1. Li4LaNi2N3 [R-3m]: r²SCAN formation energy per atom -0.61 eV/atom
2. Li2TcCl6 [P-31c]: r²SCAN formation energy per atom -1.48 eV/atom
3. BiB2O3F3 [P1]: HSE06 formation energy per atom -2.46 eV/atom
4. Heusler Co2NbAl [Fm-3m]: LDA formation energy per atom -0.44 eV/atom
5. Ni2TiSn [P6_3/mmc]: r²SCAN formation energy per atom -0.39 eV/atom [experiment: Ni2TiSn (Fm-3m): formation enthalpy = -187 kJ/mol (298 K, direct reaction calorimetry)]
6. NaLiS [P4/nmm]: HSE06 formation energy per atom -1.32 eV/atom
7. Ra3Pr4O9 [R3]: r²SCAN formation energy per atom -3.18 eV/atom
8. ZnTa4Te4S4 [F-43m], spin polarisation off: PBE formation energy per atom -0.72 eV/atom
9. SrPt2ZnGa [I4mm]: r²SCAN formation energy per atom -0.77 eV/atom
10. VOsB4 [Pmma]: PBE formation energy per atom -0.40 eV/atom
11. YGaTe2 [P-3m1]: r2SCAN+D4 formation energy per atom -1.02 eV/atom
12. Y2MgFeO6 [P21/c]: PBE formation energy per atom -2.70 eV/atom
13. TaPb7S2 [P-3m1]: r2SCAN+rVV10 formation energy per atom -0.39 eV/atom
14. potassium ferrate(VI) [Pnma]: r2SCAN+U formation energy per atom -1.40 eV/atom [experiment: formation enthalpy = -1027 kJ/mol]
15. LiMnAlF6 [P312]: r2SCAN+U formation energy per atom -3.44 eV/atom
16. HgCd3Se2I4 [Pm]: HSE06 formation energy per atom -0.62 eV/atom